HISS run on Ta₃Co₄Ge₂Si₂ (Immm) finished: V/N = 12.8 A^3/atom
PET-OMat-S (machine-learned potential) run on BeMg₂SeTe₂ (Imm2), (010)-plane biaxial strain: -1.2% finished: V/N = 27.4 A^3/atom
MACE-MPA-0 (machine-learned potential) run on TaWO₅ (C2/c) finished: V/N = 12.7 A^3/atom
vdW-DF2 run on Mo₃VS₈ (P-6m2) finished: V/N = 20.1 A^3/atom
MACE-MPA-0 (machine-learned potential) run on pyrite-type PbO₂ (Pa-3), (001)-plane biaxial strain: +1% finished: V/N = 13.7 A^3/atom [experimental value: unstrained PbO2 (P42/mnm): volume = 13.87 Å³/atom (diffraction)]
SOGGA11 run on CrVZrN3 (P3m1) finished: V/N = 9.8 A^3/atom
PBEsol run on brownmillerite Sr₂In₂O₅ (Ima2), -1% strain applied along the [010] axis finished: V/N = 15.3 A^3/atom [experimental value: unstrained Sr2In2O5 (Ima2): volume = 15.46 Å³/atom (diffraction)]
LDA run on Fe₃Al (Fm-3m), -1.2% strain applied along the [111] axis (remark: doubtful) finished: V/N = 10.5 A^3/atom
PET-OMat-S (machine-learned potential) run on KIn₂TiCl₆ (R3) finished: V/N = 31.4 A^3/atom
r2SCAN+D3(BJ) run on Sb₃Te₄ (R-3m), at a pressure of 1.5 GPa finished: V/N = 30.7 A^3/atom
PBEsol run on SrTa2Sb2O11 (Cm) finished: V/N = 15.5 A^3/atom
r²SCAN run on InPbSb (P6₃mc) finished: V/N = 31.8 A^3/atom
GFN1-xTB (tight binding) run on Ge₁₀SiC (Cm), at a pressure of 4 GPa finished: V/N = 21.0 A^3/atom
r²SCAN run on BeHg3S2Se2 (R3m) finished: V/N = 24.6 A^3/atom
LDA run on NaCl-type HgSe finished: V/N = 22.1 A^3/atom [experimental value: HgSe (F-43m): volume = 28.07 Å³/atom (diffraction)]
PBEsol run on Pt2Au3 (R-3m), at 2 GPa finished: V/N = 16.0 A^3/atom
r2SCAN+D3(BJ) run on VReS₄ (Cm), at a pressure of 4 GPa finished: V/N = 16.0 A^3/atom
r²SCAN run on MnFe2MgN (P4/mmm), +1% biaxial strain in the (001) plane (remark: doubtful: it relaxed to a cell whose proportions differ from the given one's by over 8%) finished: V/N = 12.2 A^3/atom
r²SCAN run on SrGeF (R-3m) finished: V/N = 20.9 A^3/atom
PBEsol run on InCuAl₂O₄ (P-6m2), -2.25% strain applied along the [11-20] axis finished: V/N = 10.7 A^3/atom
rigid-ion Morse (force field) run on SrAl₂ZrO₆ (P4/mmm) finished: V/N = 10.2 A^3/atom
MACE-MPA-0 (machine-learned potential) run on Ti4MnCo (Cmmm) finished: V/N = 14.3 A^3/atom
PET-OMat-S (machine-learned potential) run on Sc₃RuCoAl₃Ga (Pm), ordered Pm structure with 33% unlike-atom pairs finished: V/N = 17.0 A^3/atom
PBEsol run on Na₂ZnBr₄ (Cmmm), (001)-plane biaxial strain: +2% finished: V/N = 28.6 A^3/atom [experimental value: unstrained Na2ZnBr4 (Pnma): volume = 29.81 Å³/atom (diffraction)]
r²SCAN run on MnTiF6 (P-1), -1% biaxial strain in the (010) plane finished: V/N = 13.5 A^3/atom
r²SCAN run on FeCoNi₆B₄ (Amm2) finished: V/N = 8.6 A^3/atom
LDA run on Bi₄Sb₂Se₉ (Cm) finished: V/N = 27.4 A^3/atom
PET-OMAD-S (machine-learned potential) run on Zr₂Ir₂SnAl (P-6m2) finished: V/N = 17.4 A^3/atom
HISS run on Ru2RhAgAl6 (Amm2) finished: V/N = 13.9 A^3/atom
Stillinger-Weber (force field) run on Cd6ZnTe7 (R3m) finished: V/N = 33.1 A^3/atom
r²SCAN run on Cu₃Sn₂Sb (P4/mmm) finished: V/N = 18.6 A^3/atom
PET-MAD-S 1.6 (machine-learned potential) run on SbNO (I2₁2₁2₁) finished: V/N = 20.5 A^3/atom